DFT results

Crystal	Space group	System	expt.	Theory	Calculated band gap [eV]
orthorhombic SeO2	Pmc2_1, No. 26	-1.5% (100) biaxial strain	-	HSE06+D3	5.16
tetragonal TiCr2Pd9	P4/mmm, No. 123	-	-	HSE06	0.00
orthorhombic FeAl2	Fddd, No. 70	-	-	HSE06	0.77
orthorhombic TiNbW2Al12	Pmmm, No. 47	+1% axial strain in the [100] direction	-	HSE06	0.00
tetragonal RhIn2	I4/mcm, No. 140	-	-	HSE06	0.00
AlGaSnBi2	P4/nmm	-	-	PBEsol	0.00
fcc Pd	-	+0.75% (111) biaxial strain	unstrained Pd (Fm-3m): band gap 0 eV (a metal, no gap)	vdW-DF3-opt1	0.00
rhombohedral CaFe2BiO6	R3, No. 146	spin-polarized, FM	-	HSE06	0.00
tetragonal Pt2Ni9Ge	I4/mmm, No. 139	56% unlike-species pairs, I4/mmm ordering	-	PBEsol+DMFT	0.00
trigonal Sn4S6SeTe	P3m1, No. 156	-	-	LAK	0.00
Ca3WO6	P21/c	-	band gap 3.6 eV (powder, diffuse reflectance)	HSE06	4.65
rhombohedral SnPb3O6	R3, No. 146	-	-	rev-vdW-DF2	1.47